First-principles data

DFT (PBEsol) run on Pb4Sn2S3Se3 (Cm), -1.5% biaxial strain in the (100) plane finished: cell volume per atom = 26.1 Å³/atom
HSE06 hybrid DFT run on monoclinic Al8NbTi3 (Cm, No. 8) finished: computed energy gap = 0.00 eV
DFT (PBEsol) run on hexagonal Ni5Mn (P-62m, No. 189) finished: softest optical mode frequency at q = 0 (negative if unstable) = 153.0 cm-1
DFT (PBEsol) run on Au3NbS2Se2 (Cmm2) (remark: without LO-TO splitting) finished: highest Γ-point phonon frequency = 369 cm-1
r2SCAN meta-GGA run on tetragonal AuMn3N (P-4m2, No. 115), -1.5% biaxial strain in the (110) plane finished: lattice parameter along the a axis = 4.069 angstrom, lattice parameter c = 3.906 angstrom, crystallographic density Dx = 9.655 g cm⁻³, mean nearest-neighbour distance = 2.151 angstrom, minimum first-shell distance around Au = 2.779 angstrom, longest Au–X distance (X = first-shell neighbor) = 2.916 angstrom
DFT (PBEsol) run on orthorhombic Ga3In3PSb5 (Pmm2, No. 25) (remark: doubtful) finished: reflectance at 589 nm = 76.06 %, refractive index n (λ = 589 nm) = 2.766, k (589 nm) = 5.660, refractive index n (λ = 193 nm) = 0.566
MS-PBEl run on Ba2IrO6 (Fm-3m) finished: cell volume per atom = 15.7 Å³/atom
HSE06 hybrid DFT run on trigonal Al3Ga3P4N2 (P3m1, No. 156), -2.4% biaxial strain in the (11-20) plane finished: lattice parameter along the a axis = 3.560 angstrom, lattice parameter c = 17.57 angstrom, crystallographic density Dx = 3.731 g cm⁻³, mean nearest-neighbour distance = 2.116 angstrom, minimum first-shell distance around P = 2.245 angstrom, longest P–X distance (X = first-shell neighbor) = 2.313 angstrom
DFT (PBEsol) run on monoclinic Al4Se3S2 (C2/m, No. 12) finished: formation energy = -0.76 eV/atom
r2SCAN meta-GGA run on melilite-type CdBa2Ge2O7 finished: computed energy gap = 3.46 eV
DFT-LDA run on TiNbCo5Pt (Pmm2) (remark: doubtful: the average over energy may be far from the value at the Fermi level itself, and can even change the other way) finished: density of electronic states g(E) within roughly 0.2 eV on either side of the Fermi level = 0.999 states/eV per atom
DFT (PBEsol) run on orthorhombic NiIrHf (Cmcm, No. 63) finished: bulk elastic modulus = 221 GPa
PET-OMAD-S (machine-learned potential) run on rhombohedral Ga3InP2As2 (R3m, No. 160), at 8 GPa finished: stiffness matrix element C44 = 28.47 GPa, Hill-averaged Poisson ratio = 0.350, polycrystalline longitudinal sound velocity = 5.214 km/s, polycrystalline transverse sound velocity = 2.506 km/s, Debye characteristic temperature from elastic data = 305.9 K
DFT (PBEsol) run on Au2Ag2In (C2/c) finished: density of electronic states g(E) within roughly 0.2 eV on either side of the Fermi level = 0.312 states/eV per atom
HSE06 hybrid DFT run on trigonal Zn4HgCdSe6 (P3m1, No. 156) (remark: doubtful: it includes the strain energy of another functional's geometry) finished: formation energy = -0.73 eV/atom
DFT (PBEsol) run on rhombohedral Zn3Cd4S6Se (R3m, No. 160) finished: harmonic mean of the directional hole effective masses = 0.389 m0
PBEsol+DMFT run on orthorhombic Co5IrMo2 (Amm2, No. 38), +1.5% shear strain between [010] and [100] finished: largest lasting magnetic moment of any d shell in the paramagnetic regime = 0.373 Bohr magnetons, maximum equal-time d-shell moment = 1.772 Bohr magnetons, mass enhancement factor = 1.559
GFN1-xTB (tight binding) run on tetragonal AlCu8 (I4/mmm, No. 139) finished: bulk elastic modulus = 59 GPa
DFT (PBEsol) run on Cr3Rh13 (Amm2), at 4 GPa finished: longest Rh–X distance (X = first-shell neighbor) = 2.738 angstrom, ΔV/V0 = -1.438 %
HSE06 hybrid DFT run on rhombohedral Ti3Si4C7 (R3m, No. 160) (remark: doubtful: it includes the strain energy of another functional's geometry) finished: formation energy = -0.21 eV/atom
r2SCAN meta-GGA run on Mg2In4AlZnSn4 (I222), -1% biaxial strain in the (010) plane finished: density of electronic states g(E) within roughly 0.4 eV on either side of the Fermi level = 0.337 states/eV per atom, ⟨σ∥⟩ (tension positive) = -1.024 GPa
DFT (PBEsol) run on tetragonal Ga2PdCo2IrMn2 (P-4m2, No. 115), +2.4% biaxial strain in the (001) plane finished: density of electronic states g(E) within roughly 0.2 eV on either side of the Fermi level = 0.421 states/eV per atom, spin polarization near the Fermi level = 52.08 %, max. atomic spin moment ms = 3.223 Bohr magnetons, ΔE vs. the undeformed cell = 9.588 meV atom⁻¹, ⟨σ∥⟩ (tension positive) = 5.215 GPa
HSE06 hybrid DFT run on CdHgZn2Te4 (Pm) finished: cell volume per atom = 32.1 Å³/atom
LDA+SOC run on hexagonal Al3Mn2RhHf3 (P-62m, No. 189) finished: magnetic moment = 0.26 μB per atom
HSE06 hybrid DFT run on monoclinic W4TaNbCN5 (Pm, No. 6) finished: formation energy = -0.51 eV/atom
WC run on 6H-SiC (P63mc, No. 186), started as P63mc finished: computed minimum vertical band gap = 3.046 eV; vs lab value: SiC (cubic, F-43m): smallest direct gap 6.0 eV (300 K)
r2SCAN meta-GGA run on rock-salt NaCl (Fm-3m), +2.25% biaxial strain in the (110) plane finished: cell volume per atom = 22.3 Å³/atom; vs lab value: unstrained NaCl (Fm-3m): volume 22.42 Å³/atom (295 K, diffraction)
DFT (PBEsol) run on Sr2ZrPbO6 (Pmma) finished: average electronic part of the relative permittivity = 5.147, directionally averaged long-wavelength refractive index = 2.269
r2SCAN meta-GGA run on Nb2Cu (P63/mmc), at 5 GPa finished: density of electronic states g(E) within roughly 0.2 eV on either side of the Fermi level = 0.834 states/eV per atom
PBEsol+SOC run on tetragonal PbFe2Si (P4/mmm, No. 123) finished: magnetic moment = 0.85 μB per atom
HSE06 hybrid DFT run on tetragonal TiSr3GeO7 (I4mm, No. 107), on the lattice of Sr3TiSnO7 finished: mean nearest-neighbour distance = 2.117 angstrom, mean distance between the germanium site and the 6 closest atoms = 1.954 angstrom
r2SCAN meta-GGA run on rhombohedral Pb2HgSr4 (R-3m, No. 166) finished: stiffness matrix element C13 = 15.28 GPa, stiffness matrix element C33 = 52.92 GPa, stiffness matrix element C44 = 20.80 GPa, Hill-averaged Poisson ratio = 0.213, polycrystalline longitudinal sound velocity = 3.003 km/s, polycrystalline transverse sound velocity = 1.813 km/s